## W₂TiMoSe₈ (Pmm2, orthorhombic), at a pressure of 0.5 GPa
rev-vdW-DF2 results
density of states N(E) averaged over approximately EF ± 0.4 eV: 0.320 states/eV per atom

## RuB2 (Pmmn), +2% uniaxial strain along [001], other dimensions held
MACE-MPA-0 (machine-learned potential) results
strain energy per atom: 7.346 meV per atom
uniaxial stress (tension positive): 12.79 GPa

## GeSc₂S₄ (I4̄m2, tetragonal)
PET-OMat-S (machine-learned potential) results
lowest zone-centre optic mode frequency (negative when imaginary): -31.78 1/cm

## Ba₂ZnS₃ (Pnma, orthorhombic), (001) plane strained biaxially by -0.5%
DFT-PBE results
volume per atom: 27.3 Å³/atom
experimental value: unstrained Ba2ZnS3 (Pnma): volume 26.74 Å³/atom (diffraction)

## Sc₂O₃ (R3m, rhombohedral), uniaxial strain ∥ [112̄0]: -1.2%
DFT-PBEsol results
volume per atom: 12.0 Å³/atom
experimental value: unstrained Sc2O3 (Ia-3): volume 11.92 Å³/atom (diffraction)

## GeTi₃O₈ (Cmmm, orthorhombic)
r2SCAN0 results
calculated band-gap energy: 4.25 eV

## CrNiAs (P6̄2m, hexagonal), sheared by +6.75% between the [112̄0] and [11̄00] axes
DFT-r2SCAN results
calculated band-gap energy: 0.00 eV

## NbMoS₄, isolated sheet, +1.5% in-plane uniaxial strain perpendicular to the shortest lattice vector
DFT-PBEsol results
lateral strain ε_lat (in-plane): -0.369 %

## PbSn₂Se₃ (P3̄m1, trigonal)
DFT-PBE results
volume per atom: 28.5 Å³/atom

## TaWC₂ (P4/mmm, tetragonal), (001) plane strained biaxially by -1.2%
DFT-r2SCAN results
calculated band-gap energy: 0.00 eV

## TaNb₂N₃ (C2/m, monoclinic), at a pressure of 5 GPa
DFT-r2SCAN results
calculated band-gap energy: 0.00 eV

## zinc-blende CdTe (F4̄3m, cubic), (001) plane strained biaxially by +0.75%
DFT-PBEsol results
calculated smallest direct gap: 0.590 eV
experimental value: unstrained CdTe (zincblende, F-43m): band gap 1.43 eV (298 K)